Calculated properties

When CdF3Rb (space group Pm-3m) is calculated with CHGNet 0.3.0+D3(BJ) (machine-learned potential), the volume is 17.9 Å³ per atom. When C2InNb (space group P3m1) (P3m1 ordering, 12% unlike pairs) is calculated with PBEsol, the volume is 14.8 Å³ per atom. When La2MoO6 (space group I-42m) is calculated with PBEsol, the volume is 16.2 Å³ per atom. As measured, it has a volume of 14.85 Å³/atom (diffraction). We ran PBEsol on Mo2Ru3 (space group P-3m1) and found that its energy of formation is 0.14 eV per atom. We ran PET-OMAD-S (machine-learned potential) on LiSbSe2 (space group Cm) (-1.5% (001) biaxial strain) and found that its volume is 22.5 Å³ per atom. We ran optB86b-vdW on a two-dimensional structure of ordered W0.5Mo0.5Te2 (biaxial in-plane strain ε = +1%) and found that its electron affinity is 3.96 eV. When ordered Zr0.5Ti0.5O2 (space group Pmma) (-0.75% [010] uniaxial strain) is calculated with PBEsol, the volume is 12.7 Å³ per atom. When AsBGaN (space group P3m1) is calculated with LDA, the density of states within about 0.4 eV of the Fermi level is 0.257 states/eV per atom. We ran WC on AlB2-type VB2 (space group P6/mmm) and found that its energy of formation is -0.76 eV per atom. As measured, it has a formation enthalpy of -203.7 kJ/mol (298 K, phase equilibria). We ran PET-OMat-S (machine-learned potential) on NbO4V (space group Cmmm) (+1.6% (001) biaxial strain) and found that its volume is 11.9 Å³ per atom. We ran PBE on CuZnO2 (space group P-4m2) and found that its net moment is 0.22 μB per atom. When Ge6PbSi4Sn (space group Pm) (-4.5% equibiaxial strain in (010), other strain components zero) is calculated with r2SCAN, the mean distance to the nearest neighbour is 2.348 Å, the shortest distance from Ge to its first shell of neighbours is 2.318 Å and the longest distance from Ge to its first shell of neighbours is 2.617 Å.